DFT results

Compound	Symmetry	Theory	Result	expt.
Cs2SiTe4	#12	r2SCAN+rVV10	formation energy -0.75 eV per atom	-
Hf5O7F6	#51	DFT-HSE06	calculated least direct gap 5.89 eV; calculated band gap with spin-orbit coupling 5.77 eV; density 7.55 g/cm³; energy above competing phases 23 meV/atom	-
MgIrSb	#216	isotropic Eliashberg theory in r2SCAN	superconducting temperature by isotropic Eliashberg theory 1.6 K	-
BaYbCdSb2	#36	r2SCAN+rVV10	highest vibration at Γ, without the longitudinal shift 154 cm⁻¹; lowest optical vibration 47 cm⁻¹; frequency of Ba in step with its own copies 78 cm⁻¹	-
BiPaO4	#123	r2SCAN, of the electrons alone, at long wavelengths	refractive index 2.534; birefringence 0.088	-
La3AlBr3	#221	DFT-r2SCAN	resistivity at 300 K of a square wire 8 nm wide in r2SCAN 90.1 μΩ cm	-
PdBi2	#225	anisotropic Eliashberg theory in PBEsol	superconducting temperature by anisotropic Eliashberg theory 0.0 K	PdBi2 (monoclinic, α): superconducting temperature = 1.7 K
CuTlIn	#216	DFT-PBEsol	formation energy 0.10 eV per atom	-
BiBr3	#14	r2SCAN, of the electrons alone	birefringence 0.405; refractive index 2.305	-
chalcopyrite In0.5Ga0.5P	-	r2SCAN+rVV10	static dielectric constant 12.1	-
BaGa2Te4	I-4	r2SCAN+rVV10	calculated band gap 1.86 eV	-
TbB3O6	C2/c	r2SCAN+rVV10	volume 9.5 Å³ per atom	volume = 9.72 Å³/atom (293 K, diffraction)